Sn(PO4)(OH)·H2O (P21/c) by r2SCAN -> computed smallest valence-to-conduction band separation at the same k-point 4.01 eV
willemite-type GeO4Zn2 by HSE06 -> computed smallest valence-to-conduction band separation at the same k-point 4.07 eV, computed band gap including spin-orbit coupling 4.07 eV; vs expt.: band gap 4.6 eV (willemite), band gap 4.68 eV
AsCs7Te2 (Cm) by HSE06 -> computed smallest valence-to-conduction band separation at the same k-point 0.97 eV, computed band gap including spin-orbit coupling 0.95 eV
Ca3Hf2O7 (Cmc2_1) by HSE06 -> computed smallest valence-to-conduction band separation at the same k-point 6.26 eV
F3KOTe (Pm) by HSEsol -> computed smallest valence-to-conduction band separation at the same k-point 5.54 eV, computed band gap including spin-orbit coupling 5.03 eV, calculated density 3.64 g/cm3, energy above the lowest-energy combination of other phases 79 meV atom⁻¹
Ba9Sc2Hf6O23F2 (I4/mmm) by HSE06 -> computed smallest valence-to-conduction band separation at the same k-point 5.36 eV
Ca3O10Si2U (C2/m) by HSE06 -> computed smallest valence-to-conduction band separation at the same k-point 3.97 eV, calculated density 4.60 g/cm3, energy above the lowest-energy combination of other phases 14 meV atom⁻¹
OsSTe (P2_13) by HSE06 -> computed smallest valence-to-conduction band separation at the same k-point 1.09 eV
MgZn2Te2Se (P3m1) by HSE06 -> computed smallest valence-to-conduction band separation at the same k-point 2.35 eV
AlAs2Tl (P-4m2) by HSE06 -> computed smallest valence-to-conduction band separation at the same k-point 0.47 eV
Al2AsBeInSe4 (P1) by HSE06 -> computed smallest valence-to-conduction band separation at the same k-point 2.95 eV, computed band gap including spin-orbit coupling 2.85 eV
GeS (P4_2/mnm) by r2SCAN -> computed smallest valence-to-conduction band separation at the same k-point 0.21 eV; vs expt.: GeS (Pnma): smallest direct gap 1.59 eV (single crystal, 295 K, photoreflectance)